Crystal	Space group	System	Method	Remark	Calculated minimum direct band gap [eV]	experimental value
ordered Ge0.5Si0.5O2(110) surface	#109	6.5 Å thin film	HSE06 hybrid DFT	-	4.854	-
Zn2MgTe3(11-20) surface	#156	8.7 Å thin film	HSE06@PBE	-	2.796	-
BN	-	(10-10) film, about 9 Å thick, with In for the outermost B	PBE0@PBE	doubtful: the step to a band edge, which was taken from another method's bands, may not hold here	0.947	-
β-InSe	P63/mmc	sheet, 3 layers	PBE+D3(BJ)	-	0.926	InSe (P63/mmc): band gap 1.34 eV (as the energy of the lowest free exciton, at 17 K, by optical absorption, on a single crystal)